Calculated properties

Crystal  Symmetry  Case  Functional  Remark  Result  observed
BaTeO3  P21/m  -  B3LYP  -  magnetization M 0.00 Bohr magnetons per atom  -
orthorhombic magnesium germanium nitride  -  -  r2SCAN with independent particles and HSE06's gap, at long wavelengths  -  independent-particle birefringence Δn in the long-wavelength limit 0.022; index of refraction n(λ → ∞) at the independent-particle level 2.09  -
ordered Mg<sub>0.25</sub>Hg<sub>0.75</sub>S  P-43m  -  DD-r2SCANH with spin-orbit coupling  -  calculated electronic band gap 1.53 eV  -
Sc<sub>3</sub>BO<sub>6</sub>  Cmc2<sub>1</sub>  -  r2SCAN  -  formation energy from the elements -3.51 eV atom⁻¹  -
distrontium germanide  Fm-3m  -  r2SCAN  -  density 3.68 g/cc; energy above the convex hull of competing phases 7 meV/atom; atomization energy per atom 3.13 eV atom⁻¹  -
RbAgHfSe3  P21/m  (10-1) surface  r2SCAN+rVV10  -  surface energy σ 0.39 J/m2  -
Na<sub>5</sub>AgI<sub>4</sub>  I4/mmm  -  HSE06  -  calculated electronic band gap 1.43 eV  -
Mg2Si5N8  Cc  -  HSE06  -  largest eigenvalue of the κ<sub>l</sub> tensor at 300 K (HSE06 + BTE) 13.51 W m⁻¹ K⁻¹; HSE06 isotope effect P = κ<sub>pure</sub>/κ<sub>nat</sub> − 1 on the lattice thermal conductivity at 300 K 0.9 %  -
Rb<sub>2</sub>OsO<sub>2</sub>F<sub>4</sub>  C2/m  -  the Bethe-Salpeter equation for an X-ray absorption spectrum (on r2SCAN's bands)  -  BSE absorption cross-section at the first F K-edge peak 1.57 Mb  -
Mg<sub>3</sub>TaRh<sub>4</sub>  Pmmm  -  r2SCAN  -  shear modulus 74 GPa; Young's modulus 189 GPa  -
La2Ni5B4  C2/m  -  anisotropic Eliashberg theory in r2SCAN  -  anisotropic Migdal–Eliashberg critical temperature T<sub>c</sub> (r²SCAN, SOC-corrected where applicable) 0.4 K  -
half-Heusler LuNiSb  F-43m  -  Boltzmann equation in r2SCAN  -  Wigner coherence term as a fraction of the total lattice thermal conductivity at 300 K (r2SCAN, Boltzmann transport) 0.49 %; max-to-min anisotropy ratio of the phonon thermal conductivity at 300 K from r²SCAN BTE calculations 1.00; smallest principal value of the lattice thermal conductivity tensor at 300 K from the Boltzmann transport equation with r²SCAN 11.22 W m⁻¹ K⁻¹; mean relative phonon linewidth at 300 K (BTE, r2SCAN) 0.78 %; r2SCAN direction-averaged lattice thermal conductivity κ<sub>L</sub> at 300 K 11.2 W m⁻¹ K⁻¹  thermal conductivity 5.9 W/(m K) (polycrystal, 300 K, less the electrons' part, laser flash)
spinel CuCr<sub>2</sub>Te<sub>4</sub>  -  -  r2SCAN, from the optical spectrum  -  ħω_p (Drude) 2.57 eV  -
Ni4(PO4)3  P21/c  -  r2SCAN+U, harmonic  -  lowest optical phonon frequency at Γ from r2SCAN+U (negative if imaginary) 63 cm-1; ω<sub>max</sub>(Γ) (r2SCAN+U, no LO-TO splitting) 1130 cm-1; wavenumber of the softest cell-doubling mode from r²SCAN+U (negative when imaginary) 31 cm-1; imaginary soft-mode frequency from r2SCAN with a Hubbard U correction (most negative value, 0 if none) 0 cm-1; highest r2SCAN+U phonon frequency 1133 cm-1; average phonon frequency (r2SCAN+U) 466 cm-1  -
Sm<sub>2</sub>Pd<sub>4</sub>Ga<sub>3</sub>  C2/m  -  r2SCAN  -  formation energy from the elements -0.81 eV atom⁻¹  -
Pb3O4  Pbam  -  r2SCAN  -  a-axis lattice thermal conductivity at 300 K (r2SCAN, phonon BTE) 1.49 W m⁻¹ K⁻¹; κ<sub>L</sub> along b at 300 K (r2SCAN, phonon BTE) 1.28 W m⁻¹ K⁻¹; lattice thermal conductivity along the c axis at 300 K (BTE, r2SCAN) 2.99 W m⁻¹ K⁻¹; cutoff MFP giving half of the total lattice thermal conductivity at 300 K by the BTE with the r2SCAN meta-GGA 6.5 nm; isotopically pure average lattice thermal conductivity at 300 K (r2SCAN, BTE) 1.92 W m⁻¹ K⁻¹; 4-phonon to total scattering rate ratio for heat-carrying modes (phonon BTE, r2SCAN, 300 K) 16.3 %  -
Hf<sub>3</sub>SnO<sub>8</sub>  P2  -  Boltzmann equation in r2SCAN  -  Wigner coherence term as a fraction of the total lattice thermal conductivity at 300 K (r2SCAN, Boltzmann transport) 2.68 %; max-to-min anisotropy ratio of the phonon thermal conductivity at 300 K from r²SCAN BTE calculations 1.55; smallest principal value of the lattice thermal conductivity tensor at 300 K from the Boltzmann transport equation with r²SCAN 8.49 W m⁻¹ K⁻¹; mean relative phonon linewidth at 300 K (r2SCAN) 1.3 %; average κ<sub>L</sub> at 300 K (BTE, r2SCAN) 11.41 W m⁻¹ K⁻¹  -
chalcopyrite CdSnP2  I-42d  -  DD-RSH-CAM with spin-orbit coupling  -  calculated E<sub>g</sub>^dir − E<sub>g</sub> (DD-RSH-CAM) 0.00 eV  -
TiGe  Pnma  -  r2SCAN, from the Fermi surface  -  mean plasma frequency 2.02 eV  -
CdBiP  C2  -  Boltzmann equation in r2SCAN+rVV10  without scattering by electrons  max-to-min anisotropy ratio of the phonon thermal conductivity at 300 K from r²SCAN BTE calculations 1.75; smallest principal value of the lattice thermal conductivity tensor at 300 K from the Boltzmann transport equation with r²SCAN 1.26 W m⁻¹ K⁻¹; r²SCAN+rVV10 κ<sub>l</sub>,avg at T = 300 K 1.65 W m⁻¹ K⁻¹  -
rock-salt lanthanum monoxide  -  -  r2SCAN+rVV10, with independent particles  -  extinction coefficient k of the film at 193 nm 0.42; thin-film refractive index (n) at λ = 193 nm 2.34  -
Rh2O3  R-3c  -  PBE0  -  optical permittivity ε<sub>opt</sub> 8.46; lowest zone-center optical phonon frequency 219 cm-1; frequency of the highest optical mode at the Γ point (LO–TO splitting included) 702 cm-1  -
half-Heusler MnPtSn  F-43m  -  r2SCAN  -  K<sub>0</sub> 115 GPa  -
Rh3Cu  R-3m  spin-orbit: if heavy  r2SCAN with the coupling to phonons  -  r2SCAN electronic specific heat coefficient γ, including any spin-orbit correction 15.74 mJ/(mol K²)  -